Simulation summary

Q: What does r²SCAN give for Li3RhH4 in I4/mmm?
A: The calculated E_gap is 0.00 eV.

Q: What does HSE give for PtNa2S2 in Cmc21?
A: The E_f is -1.01 eV atom⁻¹.

Task: estimate the r²SCAN, an upper bound result for Nb4Ba3RaO14 in P21.
Answer: polar well depth 7.1 meV per atom and polarisation reversal barrier 7.1 meV per atom

Task: estimate the the learned potential PET-MAD, at its own relaxed structure and not DFT's result for Ga6Ca5As2 in R-3m.
Answer: volume after relaxation with a machine learning potential 22.72 Å3/atom, ML-potential energy of formation for structures optimised with the same potential -0.844 eV atom⁻¹ and ML-potential decomposition energy (negative if stable, all structures relaxed with the same potential) -7 meV per atom

Q: What does r²SCAN give for ThRh3 in Pm-3m?
A: The density is 13.00 g cm⁻³, the E_hull (compound itself excluded from the hull) is -46 meV per atom, the energy of cohesion is 6.30 eV atom⁻¹ and the total DOS at the Fermi energy is 0.77 per eV per atom.

Q: What does HSE06+D3 give for double perovskite AlNaK2H6?
A: The calculated E_g (direct) is 4.24 eV, the density is 1.83 g cm⁻³ and the E_hull (compound itself excluded from the hull) is -52 meV per atom.

Task: estimate the PBEsol, for the best-conducting or the mean polarisation result for Zn2F5 in Cmmm (wavelength: 633, thickness: 10).
Answer: energy of the first plasmon for the polarisation of highest conductivity or averaged over polarisations 2.89 eV

Q: What does r²SCAN give for ZrTh2H6 in P-62m?
A: The density is 9.23 g cm⁻³, the E_hull (compound itself excluded from the hull) is 190 meV per atom, the energy of cohesion is 3.90 eV atom⁻¹ and the total DOS at the Fermi energy is 0.36 per eV per atom.

Task: estimate the r²SCAN result for KNaNb2O6 in R3m.
Answer: ε_inf 4.82, minimum optical vibrational frequency -40 cm^-1 and wavenumber of the highest vibrational mode at the Brillouin zone center with TO–LO splitting 924 cm^-1
Experiment gives KNaNb2O6 (alloy, Amm2) an electronic permittivity of 4.8 (99% dense, 295 K, oscillator fit to infrared reflectivity and THz spectra).

Q: What does r²SCAN+rVV10 give for Ca5P8 in C2/m?
A: The density is 2.57 g cm⁻³, the E_hull (compound itself excluded from the hull) is -41 meV per atom and the energy of cohesion is 4.12 eV atom⁻¹.

Task: estimate the r²SCAN result for HfRaS3 in I4/mcm (remark: without LO-TO splitting).
Answer: highest-frequency Γ mode without LO–TO splitting 444 cm^-1

Task: estimate the r²SCAN result for ZnPtMn2 in I4/mmm.
Answer: density 10.47 g cm⁻³, energy of cohesion 3.87 eV atom⁻¹ and total DOS at the Fermi energy 0.368 per eV per atom

Q: What does r²SCAN, of the electrons alone, at long wavelengths give for BeLiAs in P4/nmm?
A: The refractive index n is 2.843 and the birefringence is 0.319.

Q: What does HSE give for chalcopyrite BeSnAs2 in I-42d?
A: The calculated E_gap is 1.33 eV.

Task: estimate the r²SCAN result for Al2AcLaO6 in P4/mmm.
Answer: E_f -3.60 eV atom⁻¹

Task: estimate the BSE on r²SCAN result for SiHClF6 in P1.
Answer: energy of the first Cl K-edge peak below the conduction band minimum (BSE) 8.0 eV